Simulation summary

niobium ditelluride, sheet
functional: GGA-PBE
remark: without LO-TO splitting
highest-frequency Γ mode without LO–TO splitting: 267 cm^-1

ordered CuGa₀.₅In₀.₅O₂ in P3̄m1, No. 164
functional: LDA
remark: doubtful
reciprocal of the direction-averaged inverse hole effective mass: 2.393 m_0

ordered Ga₀.₅Al₀.₅As₀.₅Sb₀.₅ in R3m, No. 160, -2% (0001) biaxial strain
functional: GGA-PBE
a: 4.138 Å
cell length c: 20.96 Å
ρ_calc: 4.701 g/cm^3
mean nearest-neighbour (NN) spacing: 2.528 Å
shortest Sb nearest-neighbour distance: 2.599 Å
distance from Sb to its farthest first-shell neighbor: 2.688 Å

omeiite (OsAs2) in Pnnm
functional: RPBE
atomic volume: 17.6 Å3/atom
measured: volume 16.82 Å³/atom (diffraction)